First-principles data

Formula; Space group; System; lab value; Method; Remark; Calculated bandgap energy [eV]
Fe3 Ni2; Fmmm, no. 69; -; -; DFT (PBE); -; 0.00
S1 Te1 Zn2; R3m, no. 160; (11-20) slab, slab thickness = 4.0 Å; bulk ZnS0.5Te0.5 (alloy): band gap 2.36 eV; HSE06@PBE; -; 3.60
Al2 N1 P1; P3m1, no. 156; (11-20) slab, slab thickness = 5.2 Å; -; r2SCAN meta-GGA; -; 1.85
In1 N1 Ti1 Zr1; P-6m2, no. 187; (11-20) slab, slab thickness = 8.0 Å; -; r2SCAN meta-GGA; -; 0.00
In2 Se1 Te1; P63mc, no. 186; isolated sheet, 2 ML; -; r2SCAN+D3(BJ); -; 1.20
N1 Nb1; -; (11-20)-oriented film, ~7 Å thick, outermost Nb replaced by Mo; -; DFT (PBEsol); -; 0.00
TiAl3-type TaGa3; -; (100) slab, slab thickness = 3.8 Å; -; DFT (PBE); -; 0.00
YInGeSiO7; P1; -; -; HSE06@PBE; -; 4.83
Ge1 Si3 Ti1 V1; C2, no. 5; (100) slab, slab thickness = 4.1 Å; -; DFT (PBEsol); -; 0.00
Ag2 F5 Li1 Na2; Imm2, no. 44; -; -; vdW-DF; -; 1.15
CsBaI3; Pnma; (010) surface, 5.2 Å film; -; r2SCAN meta-GGA; -; 4.72
β-Ge3N4; P63/m; (0001) surface, 7.8 Å film; -; DFT (PBEsol); -; 0.63
Mo1 S2 Se2 W1; Cm, no. 8; isolated sheet, 1L; Mo1 S2 Se2 W1 (alloy, P63/mmc): optical gap 1.74 eV (nanostructure, UV-Vis absorbance); vdW-DF; -; 1.70
Ba1 Br1 Sb1; Fdd2, no. 43; (010) slab, slab thickness = 12.8 Å; -; PW91; doubtful: the gap is so narrow that the bands may be crossed or inverted; 0.04
In3 S1 Se2; Cm, no. 8; -; -; vdW-DF-cx; -; 0.42
As2 In5 Sb3; R3m, no. 160; (11-20) slab, slab thickness = 6.7 Å; "bulk InAs0.4Sb0.6 (alloy, F-43m): optical gap 0.1 eV (298 K, approximate composition of gap minimum; may be raised by Moss-Burstein shift, optical absorption)"; DFT (PBEsol); -; 0.23
Ge3Si; R3m; (11-20) surface, 6.0 Å film, hydrogen-capped; -; DFT (PBEsol); -; 1.37
La1 Na1 Te2; R-3m, no. 166; (10-10) slab, slab thickness = 5.3 Å; -; DFT (PBEsol); -; 0.55
TiTaGe2; Amm2; (010) surface, 4.5 Å film; -; DFT (PBE); -; 0.00
Ge1 Hf1 O4; P2/c, no. 13; (001) slab, slab thickness = 9.9 Å; -; DFT (PBEsol); -; 2.61
Ga2Al2P3As; Cm; (010) surface, 5.9 Å film; -; HSE06@PBE; -; 1.16
Mg5 S2 Se3 Te1 Zn1; Pm, no. 6; -; -; HSE06@PBE; -; 2.34
Al1 As3 Ga2; Imm2, no. 44; (010) slab, slab thickness = 18.3 Å; -; vdW-DF-cx; -; 0.91
Mo1 N1 Ti1; Imma, no. 74; (110) slab, slab thickness = 5.9 Å; -; DFT-LDA; -; 0.00